DFT results

| Formula | Space group | System | Functional | Result | observed |
|---|---|---|---|---|---|
| hcp Mg | P6₃/mmc | - | LDA | volume per atom 21 A^3/atom | volume 23.24 Å³/atom (diffraction) |
| rock salt YSe | Fm-3m | - | LDA | volume per atom 22 A^3/atom | volume 23.76 Å³/atom (diffraction) |
| rock salt TiC | - | +1.6% biaxial strain in the (001) plane | r2SCAN | phonon contribution to the basal-plane electrical resistivity at room temperature 13.91 μΩ-cm; phonon contribution to the c-axis resistivity at room temperature 12.46 μΩ-cm; electron-phonon coupling strength λ 0.220; electronic MFP λe (T = 300 K) 20.37 nm | unstrained TiC (cubic (A1), Fm-3m): resistivity 68 μΩ cm; unstrained TiC (cubic, Fm-3m): resistivity 52.5 μΩ cm |
| TiIr3 | I4/mmm | - | r2SCAN | θD^el 436.4 K | - |
| sulvanite Cu3NbSe4 | P-43m | - | WC | calculated direct gap Eg,dir 1.788 eV | smallest direct gap 2.45 eV (powder, optical absorption) |
| Al1 In1 Se4 Zn1 | I-4 | - | PBE0@PBE | calculated band gap 3.1 eV | - |
| CuAu-I Al₀.₅Ga₀.₅As | - | - | PBE | calculated band gap 0.8 eV | - |
| B2 AuZn | - | - | PET-OMAD-S (machine-learned potential) | bulk modulus B0 130 GPa | bulk modulus 138.4 GPa (single crystal, from measured elastic constants) |
| ZnSiN2 | P3m1 | +1% biaxial strain in the (0001) plane | PBEsol | longitudinal sound velocity vl (polycrystalline) 7.915 km/s; aggregate shear-wave velocity VS 4.410 km/s; θD^el 665.9 K | - |
| Na1 S2 Ti1 | R-3m | - | PBEsol | near-Fermi-level density of states (DOS, window half-width ≈ 0.2 eV) 0.621 states/eV per atom; ⟨vF⟩ 3.115 10⁵ m/s; Hill shear modulus 42.05 GPa; E_Hill 104.4 GPa; C11 135.8 GPa; C12 32.52 GPa | - |
| Cl1 K1 | - | - | PBEsol | volume per atom 30 A^3/atom | volume 31.08 Å³/atom (298 K, diffraction) |
| F2 Hg1 | Fm-3m | on the lattice of CdF2 | MS2 | calculated band gap 1.2 eV | - |